DFT results

- SnZnSb2 (I-42d), (110) surface plane, slab thickness = 8.9 Å: r²SCAN calculated min. direct gap 0.782 eV; vs experimental value: bulk SnZnSb2 (chalcopyrite, I-42d): band gap = 0.4 eV (298 K)
- rock-salt MgSe (Fm-3m): HSE06@PBE calculated min. direct gap 3.546 eV; vs experimental value: MgSe (zincblende, F-43m): band gap = 4.0 eV
- Al2Ga2InAs5 (Imm2): RPBE calculated min. direct gap 1.181 eV
- galena (PbS) (Fm-3m), (110) surface, 8.5 Å film: PBE calculated min. direct gap 1.472 eV; vs experimental value: bulk PbS (rocksalt, Fm-3m): smallest direct gap = 0.41 eV (300 K)
- Pt2SSe3 (P2/m): r2SCAN+D3(BJ) (remark: doubtful: the gap is so narrow that the bands may be crossed or inverted) calculated min. direct gap 0.490 eV
- zinc-blende AlP (F-43m), (110) surface plane, slab thickness = 11.7 Å: HSE06@PBE calculated min. direct gap 2.497 eV; vs experimental value: bulk AlP (F-43m): smallest direct gap = 3.55 eV (300 K)
- GaAlO3 (R3c), (11-20) surface plane, slab thickness = 4.9 Å: HSE06@PBE calculated min. direct gap 3.841 eV; vs experimental value: GaAlO3 (alloy, R-3c): band gap = 6.45 eV (film, XPS energy-loss onset)
- ZnS (P42/mnm): PBEsol calculated min. direct gap 2.244 eV; vs experimental value: ZnS (sphalerite, F-43m): band gap = 3.6 eV
- WMoSe4 (Pmmn), sheet, 1 layer: PBE0@PBE calculated min. direct gap 2.741 eV; vs experimental value: bulk WMoSe4 (alloy, P63/mmc): smallest direct gap = 1.56 eV (optical absorption at room temperature)
- LaSO (Cmce): HSE06@PBE calculated min. direct gap 3.145 eV
- AgLaOS (P4/nmm): HSE06+D3(BJ)-ATM calculated min. direct gap 2.355 eV
- CdHgS2 (P3m1), (11-20) surface, 4.2 Å film: HSE06@PBE calculated min. direct gap 2.782 eV